{"formula": "MnAuZn₆", "sg": "No. 123", "case": "↑↓↑↓ spin stacking of (110) planes", "xc": "DFT-PBEsol", "average volume per atom [Å³/atom]": 14.0}
{"formula": "ScAgSe₂", "sg": "No. 164", "case": "+2.25% equibiaxial strain in (101̄0)", "xc": "mBEEF", "average volume per atom [Å³/atom]": 22.9}
{"formula": "FeGaI₆", "sg": "No. 8", "case": "at a pressure of 1 GPa", "xc": "MACE-MPA-0+D3(BJ) (machine-learned potential)", "average volume per atom [Å³/atom]": 36.9}
{"formula": "rubidium oxide", "sg": "No. 166", "xc": "SevenNet-0 (machine-learned potential)", "average volume per atom [Å³/atom]": 33.5, "measured": "Rb2O (Fm-3m): volume = 25.52 Å³/atom (diffraction)"}
{"formula": "L12 Fe₃Ga", "sg": "No. 221", "xc": "r²SCAN+rVV10", "average volume per atom [Å³/atom]": 11.9, "measured": "volume = 12.45 Å³/atom (diffraction)"}
{"formula": "Pd₄Ag₂ZnHg", "sg": "No. 123", "xc": "DFT-r2SCAN", "average volume per atom [Å³/atom]": 16.0}
{"formula": "In3BAs4", "sg": "R-3m", "case": "at 6 GPa", "xc": "DFT-r2SCAN", "average volume per atom [Å³/atom]": 19.0}
{"formula": "C36H30S6", "sg": "P-1", "xc": "rVV10", "average volume per atom [Å³/atom]": 10.5}
{"formula": "UPtIn", "sg": "P-62m", "xc": "DFT-PBEsol", "average volume per atom [Å³/atom]": 20.9}
{"formula": "Zr₅Ge₃", "sg": "No. 193", "case": "at a pressure of 3 GPa", "xc": "DFT-r2SCAN", "average volume per atom [Å³/atom]": 19.4}
{"formula": "Mn₃Pt", "sg": "No. 223", "case": "all spins aligned parallel", "xc": "DFT-PBEsol", "average volume per atom [Å³/atom]": 11.8, "measured": "Mn3Pt (Pm-3m): volume = 14.08 Å³/atom (diffraction)"}
{"formula": "LaZn₅", "sg": "No. 216", "xc": "DFT-PBEsol", "average volume per atom [Å³/atom]": 17.9, "measured": "LaZn5 (P6/mmm): volume = 18.36 Å³/atom (296 K, diffraction)"}